Computed values

| formula | space group | case | measured | method | remark | result |
|---|---|---|---|---|---|---|
| tetragonal Co2NiFeZr8 | P422 | - | - | DFT (PBEsol) | - | longitudinal wave velocity of the polycrystalline aggregate 4.548 km/s; polycrystalline transverse sound velocity 1.836 km/s; θD from the mean sound velocity 237.5 K |
| orthorhombic AgK2Sb | Cmcm | - | - | r2SCAN meta-GGA | - | min. optical phonon freq. at Γ (imag. as negative) 55.87 1/cm; average electronic part of the relative permittivity 6.489; isotropically averaged refractive index n(λ → ∞) 2.547 |
| A15 AuNb3 | - | - | - | r2SCAN meta-GGA | - | incompressibility 194 GPa |
| tetragonal Ga3IrLa | I4mm | - | - | HSE06 hybrid DFT | - | incompressibility 92 GPa |
| tetragonal SnCd4Se5 | I4/mmm | -1% [110] uniaxial strain | - | DFT (PBEsol) | - | near-Fermi-level density of states (DOS, window half-width ≈ 0.2 eV) 0.190 states/eV per atom; strain energy 0.609 meV/atom; axial stress under uniaxial loading (tensile positive) -0.897 GPa |
| tetragonal IrCoLuGe2 | I-4m2 | -0.75% (001) biaxial strain | - | DFT (PBEsol) | without LO-TO splitting | highest Γ-point phonon frequency 308 1/cm |
| rhombohedral ordered GeS0.4Se0.4Te0.2 | R3m | - | - | DFT (PBEsol) | - | conduction-band effective mass 0.13 m₀ |
| orthorhombic ordered PbSbO2Br0.5Cl0.5 | Amm2 | +1.6% [001] uniaxial strain | - | r2SCAN meta-GGA | - | first-shell Cl bond distance (max.) 3.812 angstrom; average transverse strain -0.294 % |
| rhombohedral ordered In0.6Al0.4As0.6Sb0.4 | R3m | +1.5% (10-10) biaxial strain | - | r2SCAN meta-GGA | - | V/N 29 Å³ per atom |
| tetragonal Be4CdS4Se | I-4m2 | - | - | r2SCAN meta-GGA | without LO-TO splitting | highest Γ-point phonon frequency 628 1/cm |
| tetragonal ZnCa2NSb | P4/mmm | - | - | HSE06 hybrid DFT | without LO-TO splitting | highest Γ-point phonon frequency 486 1/cm |
| gamma AlTi | - | under uniaxial strain of -3% in the [001] direction, other dimensions fixed | - | BEEF-vdW | without LO-TO splitting | highest Γ-point phonon frequency 334 1/cm |
| WRe2S2Se4 | Cm | - | - | HSE06+D3(BJ) | - | calculated band gap 0.5 eV |
| TiSi2-type TiGe2 | - | +2% (100) biaxial strain | unstrained TiGe2 (Fddd): band gap 0 eV (metallic, no gap) | HSE06 hybrid DFT | - | calculated band gap 0.0 eV |
| tetragonal Ga2Rh3V | P4/mmm | - | - | r2SCAN meta-GGA | - | min. optical phonon freq. at Γ (imag. as negative) 94.30 1/cm |
| tetragonal In2CuAgTe4 | I-42m | -2% (001) biaxial strain | - | B3LYP | - | calculated lowest direct bandgap 0.975 eV |
| ferroelectric NbLiO3 | - | -1% (0001) biaxial strain | unstrained NbLiO3 (R-3): highest zone-centre phonon 738 cm⁻¹ (powder, Raman scattering) | DFT (PBEsol) | without LO-TO splitting | highest Γ-point phonon frequency 881 1/cm |
| Ti2TaMo3 | Cmmm | - | - | DFT (PBEsol) | without LO-TO splitting | highest Γ-point phonon frequency 259 1/cm |
| Hf2GaC | P63/mmc | - | - | PET-OMAD-S (machine-learned potential) | - | V/N 16 Å³ per atom |
| Ga2GeSe | I-42d | at 8 GPa | - | revM06 | - | calculated lowest direct bandgap 3.239 eV |
| Ta5Fe | P4/mmm | -1.2% biaxial strain in the (100) plane | - | EAM (force field) | without LO-TO splitting | highest Γ-point phonon frequency 203 1/cm |
| rhombohedral In2AuNi | R3m | - | - | PET-OMat-S (machine-learned potential) | - | V/N 20 Å³ per atom |
| tetragonal MoZrGe2Sb2 | P4mm | - | - | DFT (PBEsol) | - | min. optical phonon freq. at Γ (imag. as negative) 95.30 1/cm; ab-plane electron-phonon resistivity at room temperature 71.40 μΩ cm; phonon resistivity ρph parallel to c at room temperature 51.38 μΩ cm; e-ph coupling constant 0.285; electron mean free path at room temperature 7.098 nm |
| MAX-phase GaNb2C | - | +2.4% (11-20) biaxial strain, out-of-plane dimension fixed | - | r2SCAN meta-GGA | - | calculated band gap 0.0 eV |
| Cd2SiSeS3 | P1 | - | - | MGGAC | doubtful | directionally averaged hole effective mass (harmonic mean) 0.826 m₀ |
| rhombohedral ScFeF6 | R-3 | - | - | HSE06 hybrid DFT | doubtful | net magnetic moment μ 0.6 μB/atom |
| MgY2In | Fm-3m | on the lattice of MgSc2In | - | HSE06 hybrid DFT | - | calculated band gap 0.0 eV |
| Rh3P3I5Cl | P31m | - | - | r2SCAN+D3(BJ)-ATM+SOC | - | V/N 25 Å³ per atom |
| rhombohedral ordered CdS0.4Se0.4Te0.2 | R3m | - | - | r2SCAN meta-GGA | - | enthalpy of formation -0.7 eV atom⁻¹ |
| monoclinic Pb3Ca2O8 | C2/m | - | - | vdW-DF3-opt2 | - | V/N 15 Å³ per atom |
| tetragonal ordered AlP0.75As0.25 | P-4m2 | - | - | MACE-MPA-0 (machine-learned potential) | - | polycrystalline shear modulus in the Voigt-Reuss-Hill approximation 42.75 GPa; Hill Young's modulus EH 111.4 GPa; elastic stiffness constant C11 161.4 GPa; elastic stiffness constant C12 44.15 GPa; elastic stiffness constant C13 77.00 GPa; elastic stiffness constant C33 129.1 GPa |
| orthorhombic MgCa2PAs | Cmc21 | - | - | DFT (PBEsol) | - | polycrystalline transverse sound velocity 3.303 km/s; θD from the mean sound velocity 378.5 K |